Calculated properties

Compound  Space group  System  Method  Remark  Result  lab value
rhombohedral Mg2SSe  R-3m, #166  (0001) biaxial strain, ε = +0.5%  PBEsol+D3(BJ)  -  theoretical Eg^dir 2.653 eV  -
tetragonal VS2 (vanadium sulfide)  P4_2/mnm, #136  -  HSE12s  -  near-Fermi-level density of states (DOS, window half-width ≈ 0.4 eV) 0.527 states/eV per atom  -
monoclinic K2SrZn2S4 (potassium strontium zinc sulfide)  C2/m, #12  -  r²SCAN+SOC  -  E_f -1.5 eV/atom  -
TaRuNiCu  Pmmm  -2.4% biaxial strain in the (001) plane  HSE06  without LO-TO splitting  maximum zone-center phonon frequency (no LO-TO splitting) 262 1/cm  -
trigonal Ta2C (tantalum carbide)  P-31m, #162  -  r2SCAN  -  volumetric mass density 15.01 g/cm^3; mean nearest-neighbor separation 2.179 Å; unit-cell parameter a 5.404 Å; c-axis lattice parameter 4.908 Å; avg. distance from Ta to its 3 NNs 2.182 Å  Ta2C (phase not stated): density 15.1 g/cm³ (298 K, specific gravity relative to water)
orthorhombic H2HgNCl  Pmma, #51  [010] axis strained uniaxially by -1%  HSE06+D3  -  theoretical Eg^dir 3.969 eV  -
orthorhombic CsAs (cesium arsenide)  Cmcm, #63  -  PBEsol  -  cell volume per atom 37 Å^3/atom  CsAs (P-62m): volume 37.44 Å³/atom (diffraction)
Heusler MnCo2Sb  -  -  optB86b-vdW  -  net magnetic moment μ 1.5 μB/atom  -